Calculations on KSnI3 in R3c with r2SCAN+rVV10 yield a ΔHf of -1.0 eV per atom.
With HSE06, we obtain for AcInSe2 in R-3m, no. 166 a calculated electronic band gap of 1.9 eV.
Calculations on B2C6Ca in P6/mmm, no. 191 with PBEsol, Reuss's bound at 300 K yield a BR (300 K, PBEsol) of 95.3 GPa.
Calculations on CuO2Ru in R-3m, no. 166 with r2SCAN, from the Fermi surface yield an average plasma frequency of 2.75 eV.
Calculations on S2Sc3Si in Immm, no. 71 with r2SCAN yield a ρ of 3.36 g cm⁻³, a decomposition energy ΔEd (compound minus competing phases) of 9 meV/atom and a D(EF) of 0.29 per eV per atom.
Calculations on BiCaPd in F-43m, no. 216 with PBE yield a magnetic moment of 0.0 Bohr magnetons per atom.
Calculations on Cl3GeTl in R3c, no. 161 with the Bethe-Salpeter equation (on r2SCAN's bands) yield a BSE binding energy of the lowest singlet exciton of 0.272 eV and an energy offset ΔE of the lowest optically bright exciton from the lowest singlet state of 0.000 meV.
With r2SCAN+rVV10, we obtain for ZrS3 (zirconium trisulphide) in P21/m, no. 11 a static k value of 10.
With phonons alone in r2SCAN, at 300 K, we obtain for AuBiPb in P4/nmm, no. 129 a r2SCAN electron mean free path at room temperature of 7.0 nm.
Calculations on Ti2CSb in P63/mmc with PBEsol yield a magnetic moment of 0.0 Bohr magnetons per atom.
Calculations on Ag2La2Lu3Pd2 in I4/mmm, no. 139 with r2SCAN yield a highest Γ-point phonon frequency without LO–TO splitting of 134 cm^-1, a lowest optical phonon frequency of 29 cm^-1 and a vibrational frequency of lanthanum moving in phase with its own copies of 64 cm^-1.
Experiment gives ZnSnSb2 (I-42d) a density of 5.752 g/cm³ (chalcopyrite, X-ray). With r2SCAN, we obtain for chalcopyrite-type zinc tin antimonide a ρ of 5.63 g cm⁻³, a decomposition energy ΔEd (compound minus competing phases) of -38 meV/atom and an energy of cohesion of 2.57 eV per atom.
With r2SCAN+rVV10, we obtain for NaCu4S4 in P-3m1 (wavelength: 633, thickness: 10) a b* (yellowness/blueness) of -12, a C*ab of 12, an integrated solar absorptance A_sol of an optically flat surface of 67 %, a T_vis (daylight, 10 nm thick film) of 80 %, an energy width of the hyperbolic regime of 0.68 eV and a polarization contrast in reflectance at 633 nm of 11 points.
With HSE06, we obtain for CCl2Mo2 in P-3m1, no. 164 a calculated electronic band gap of 0.6 eV.
With r2SCAN, we obtain for LiNaSe2Zn in Amm2, no. 38 a ρ of 3.86 g cm⁻³, a decomposition energy ΔEd (compound minus competing phases) of 24 meV/atom and an energy of cohesion of 2.98 eV per atom.
In experiments on Cu2RbS4V (Ama2), the band gap is 1.45 eV (optical measurement). Calculations on Cu2RbS4V in Ama2, no. 40 with HSE06 yield a calculated electronic band gap of 2.1 eV.